DFT results

orthorhombic CaMgAsI (space group Pmm2); PBEsol; theoretical min. direct gap: 1.314 eV
Mg2ZnO3 (space group P3m1), P3m1 order with 33% unlike pairs; PBE; theoretical min. direct gap: 2.021 eV
In4SiO8 (space group C2/m), at 1.5 GPa; rev-vdW-DF2; theoretical min. direct gap: 1.500 eV
trigonal Al₃P₂As (space group P3m1), -3.6% uniaxial deformation along [0001]; HSE06@PBE; theoretical min. direct gap: 2.860 eV
orthorhombic Sc₂In₃AlN₆ (space group Pmm2); PBEsol; theoretical min. direct gap: 1.115 eV
tetragonal Ge₂SiN₄ (space group I4̄2d), -3.6% equibiaxial strain in (001), other strain components zero; HSE06@PBE; theoretical min. direct gap: 4.839 eV
orthorhombic Al₃As₂Sb (space group Imm2), +2.4% uniaxial deformation along [100]; HSE06; theoretical min. direct gap: 1.859 eV
GeTe, sheet, +1% biaxial strain in its plane; HSE03; theoretical min. direct gap: 0.969 eV
tetragonal bismuth oxyselenide (space group I4/mmm); PBE; theoretical min. direct gap: 1.314 eV
orthorhombic lanthanum scandate, -1% isotropic strain within the (001) plane; HSEsol; theoretical min. direct gap: 5.795 eV; vs expt.: unstrained LaScO3 (Pnma): band gap = 6.0 eV (onset of optical conductivity)
trigonal ordered Cd₀.₅Zn₀.₅S₀.₅Se₀.₅ (space group P3m1), +1% isotropic strain within the (0001) plane; HSE06@PBE; theoretical min. direct gap: 1.987 eV; vs expt.: Cd0.5Zn0.5S0.5Se0.5 (wurtzite, P63mc): band gap = 2.43 eV (film, 300 K, optical transmission)
monoclinic Ga₂Al₅As₇ (space group C2), +1.5% isotropic strain within the (100) plane; PBE; theoretical min. direct gap: 1.300 eV
AlB3N2P2 (space group Imm2); PBE+D3; theoretical min. direct gap: 1.680 eV
MgCdTe2 (space group P3m1); PBEsol+D3; theoretical min. direct gap: 1.407 eV
tetragonal NaMgSb (space group P4/nmm); PBE; theoretical min. direct gap: 1.132 eV
rhombohedral BiSb₃Se₃Te₃ (space group R3m), -0.8% uniaxial deformation along [100]; SCAN; theoretical min. direct gap: 0.243 eV